Calculated properties

PET-OMat-S (machine-learned potential) predicts that AuCuIn4 (I422) (remark: without LO-TO splitting) has a highest phonon wavenumber at q = 0 (without LO–TO splitting) of 155 cm-1. HISS gives Ta2Cu (P21/m) (remark: without LO-TO splitting) a highest phonon wavenumber at q = 0 (without LO–TO splitting) of 214 cm-1. MACE-MPA-0 (machine-learned potential) gives InGa2BSb4 (R3m) (remark: without LO-TO splitting) a highest phonon wavenumber at q = 0 (without LO–TO splitting) of 466 cm-1. MACE-MPA-0 (machine-learned potential) predicts that Pb2AlNbO6 (Pmm2) (remark: without LO-TO splitting) has a highest phonon wavenumber at q = 0 (without LO–TO splitting) of 651 cm-1. SevenNet-l3i5 (machine-learned potential) predicts that Nb2W2CN3 (Pm) (remark: without LO-TO splitting) has a highest phonon wavenumber at q = 0 (without LO–TO splitting) of 682 cm-1. DFT (PBEsol) predicts that ZrZn5Ga (P4/mmm) (remark: without LO-TO splitting) has a highest phonon wavenumber at q = 0 (without LO–TO splitting) of 222 cm-1. DFT (r2SCAN) gives Zn5SSe4 (R3m) (remark: without LO-TO splitting) a highest phonon wavenumber at q = 0 (without LO–TO splitting) of 317 cm-1. PET-MAD-S 1.6 (machine-learned potential) gives WMo3 (Immm) (remark: without LO-TO splitting) a highest phonon wavenumber at q = 0 (without LO–TO splitting) of 225 cm-1. DFT (r2SCAN) predicts that Cd4SSe2Te (Cmmm) (remark: without LO-TO splitting) has a highest phonon wavenumber at q = 0 (without LO–TO splitting) of 196 cm-1. r2SCAN+rVV10 predicts that Ge2PtS6 (C2/m) (remark: without LO-TO splitting) has a highest phonon wavenumber at q = 0 (without LO–TO splitting) of 366 cm-1. DFT (PBEsol) predicts that Rh2PtInB (P4/mmm) (remark: without LO-TO splitting) has a highest phonon wavenumber at q = 0 (without LO–TO splitting) of 611 cm-1. As measured, unstrained ZnS (F-43m) has a highest zone-centre phonon of 278 cm⁻¹ (at 16 K, by Raman scattering). DFT (PBEsol) gives zinc-blende ZnS (F-43m) (+3% uniaxial strain along [110]) (remark: without LO-TO splitting) a highest phonon wavenumber at q = 0 (without LO–TO splitting) of 279 cm-1. hybrid DFT (HSE06) predicts that SrLaAuGa (F-43m) (on the lattice of CaLaAuGa) (remark: without LO-TO splitting) has a highest phonon wavenumber at q = 0 (without LO–TO splitting) of 144 cm-1. DFT (LDA) predicts that Ge9Si (R3m) (remark: without LO-TO splitting) has a highest phonon wavenumber at q = 0 (without LO–TO splitting) of 399 cm-1. DFT (PBEsol) predicts that Cd3Hg2Se5 (I-4m2) (+2% uniaxial strain along [100], other dimensions held) (remark: without LO-TO splitting) has a highest phonon wavenumber at q = 0 (without LO–TO splitting) of 182 cm-1. DFT (PBEsol) predicts that MgSe (P42/mnm) (remark: without LO-TO splitting) has a highest phonon wavenumber at q = 0 (without LO–TO splitting) of 309 cm-1. PET-OMAD-S+D3(BJ) (machine-learned potential) gives In2AlP2As (I-4m2) (remark: without LO-TO splitting) a highest phonon wavenumber at q = 0 (without LO–TO splitting) of 412 cm-1. DFT (r2SCAN) predicts that PdAu (C2/m) (remark: without LO-TO splitting) has a highest phonon wavenumber at q = 0 (without LO–TO splitting) of 189 cm-1. In the lab, Ge (Fd-3m) shows a highest zone-centre phonon of 301 cm⁻¹ (Raman spectroscopy). DFT (r2SCAN) gives Ge (Pbam) (remark: without LO-TO splitting) a highest phonon wavenumber at q = 0 (without LO–TO splitting) of 305 cm-1. MACE-MPA-0+D3(BJ) (machine-learned potential) gives Cu2GeO3 (Cc) (remark: without LO-TO splitting) a highest phonon wavenumber at q = 0 (without LO–TO splitting) of 703 cm-1. When unstrained FeSi (cubic, P213) is measured, the highest zone-centre phonon is 466 cm⁻¹ (single crystal, 20 K, infrared reflectivity with Kramers-Kronig analysis). HSE12s gives CsCl-type FeSi (-1% biaxial strain in the (110) plane) (remark: without LO-TO splitting) a highest phonon wavenumber at q = 0 (without LO–TO splitting) of 365 cm-1. DFT (PBEsol) predicts that Au4Al3 (I4/mmm) (remark: without LO-TO splitting) has a highest phonon wavenumber at q = 0 (without LO–TO splitting) of 350 cm-1. PET-MAD-S 1.6 (machine-learned potential) predicts that In2GaAsBi2 (I-4m2) (on the lattice of In2GaAsSb2) (remark: without LO-TO splitting) has a highest phonon wavenumber at q = 0 (without LO–TO splitting) of 213 cm-1. DFT (r2SCAN) gives Cd4ZnS5 (I-4m2) (remark: without LO-TO splitting) a highest phonon wavenumber at q = 0 (without LO–TO splitting) of 304 cm-1.